[r²SCAN] Al5AsSb4 (space group Imm2, orthorhombic), at p = 1 GPa (remark: without LO-TO splitting): highest-frequency Γ mode without LO–TO splitting = 348 cm⁻¹
[PET-MAD-S 1.6 (machine-learned potential)] Ga2Se2Te (space group I4_1md, tetragonal), -3% (110) biaxial strain (remark: without LO-TO splitting): highest-frequency Γ mode without LO–TO splitting = 290 cm⁻¹
[GGA-PBEsol] Ta2Ti3CN4 (space group P-6m2, hexagonal) (remark: without LO-TO splitting): highest-frequency Γ mode without LO–TO splitting = 699 cm⁻¹
[GGA-PBEsol] MgY2Co2 (space group Immm), at 1.5 GPa (remark: without LO-TO splitting): highest-frequency Γ mode without LO–TO splitting = 287 cm⁻¹
[HSE] YCo2Si2 (space group I4/mmm) (remark: without LO-TO splitting): highest-frequency Γ mode without LO–TO splitting = 430 cm⁻¹
[r²SCAN] LuCoH6 (space group R-3m, rhombohedral) (remark: without LO-TO splitting): highest-frequency Γ mode without LO–TO splitting = 2081 cm⁻¹
[GGA-PBEsol] SnGe (space group Pmna, orthorhombic), [010] axis strained uniaxially by +2% (remark: without LO-TO splitting): highest-frequency Γ mode without LO–TO splitting = 257 cm⁻¹
[r²SCAN] Mg2SnSiN4 (space group I-42m, tetragonal), at p = 2 GPa (remark: without LO-TO splitting): highest-frequency Γ mode without LO–TO splitting = 792 cm⁻¹
[MACE-MPA-0 (machine-learned potential)] SiPtO4 (space group Cmmm, orthorhombic) (remark: without LO-TO splitting): highest-frequency Γ mode without LO–TO splitting = 799 cm⁻¹
[GGA-PBEsol] Ti6Cd2Cu (space group Fmmm, orthorhombic), [010] axis strained uniaxially by +1.5% (remark: without LO-TO splitting): highest-frequency Γ mode without LO–TO splitting = 278 cm⁻¹
[r²SCAN] SrZrP2O8 (space group C2/m, monoclinic), with the lattice vectors of SrZrAs2O8 (remark: without LO-TO splitting): highest-frequency Γ mode without LO–TO splitting = 1175 cm⁻¹
[PET-OMat-S (machine-learned potential)] Cr2Se3 (space group R-3c, rhombohedral) (remark: without LO-TO splitting): highest-frequency Γ mode without LO–TO splitting = 260 cm⁻¹
[LDA] NiTa (space group P4/nmm, tetragonal) (remark: without LO-TO splitting): highest-frequency Γ mode without LO–TO splitting = 229 cm⁻¹
[HSE] Gd2Ru3Pt (space group R-3m, rhombohedral) (remark: without LO-TO splitting): highest-frequency Γ mode without LO–TO splitting = 248 cm⁻¹
[SevenNet-l3i5 (machine-learned potential)] CaSnS2 (space group P4/mmm), on the lattice of CaSnSe2 (remark: without LO-TO splitting): highest-frequency Γ mode without LO–TO splitting = 146 cm⁻¹
[PBE0] Cs2PbF6 (space group P-3m1, trigonal) (remark: without LO-TO splitting): highest-frequency Γ mode without LO–TO splitting = 517 cm⁻¹
[GGA-PBEsol] Ti2W3 (space group R-3m, rhombohedral), +3% (0001) biaxial strain (remark: without LO-TO splitting): highest-frequency Γ mode without LO–TO splitting = 266 cm⁻¹
[GGA-PBEsol] Ba2GaAl (space group R3m), +1.5% biaxial strain in the (0001) plane (remark: without LO-TO splitting): highest-frequency Γ mode without LO–TO splitting = 287 cm⁻¹
[r2SCAN+D3(BJ)] tetradymite-type Bi2Se2Te, +0.75% (0001) biaxial strain (remark: without LO-TO splitting): highest-frequency Γ mode without LO–TO splitting = 169 cm⁻¹; vs measured: unstrained Bi2Se2Te (rhombohedral tetradymite-type, R-3m): highest zone-centre phonon 159 cm⁻¹ (300 K, polarised micro-Raman)
[r²SCAN] Mg2HgZn3Te6 (space group P3m1, trigonal) (remark: without LO-TO splitting): highest-frequency Γ mode without LO–TO splitting = 286 cm⁻¹
[r²SCAN] Mo7Ir (space group I4/mmm, tetragonal) (remark: without LO-TO splitting): highest-frequency Γ mode without LO–TO splitting = 255 cm⁻¹
[GGA-PBEsol] TaNb2Mo5 (space group I4/mmm) (remark: without LO-TO splitting): highest-frequency Γ mode without LO–TO splitting = 264 cm⁻¹
[GGA-PBEsol] K3O4F (space group I4/mmm, tetragonal) (remark: without LO-TO splitting): highest-frequency Γ mode without LO–TO splitting = 1206 cm⁻¹
[LDA] 1T-PdS2 (remark: doubtful: it relaxed to a cell whose proportions differ from the given one's by over 8%; without LO-TO splitting): highest-frequency Γ mode without LO–TO splitting = 318 cm⁻¹; vs measured: PdS2 (Pbca): highest zone-centre phonon 482 cm⁻¹ (film, 10 nm, polarized Raman)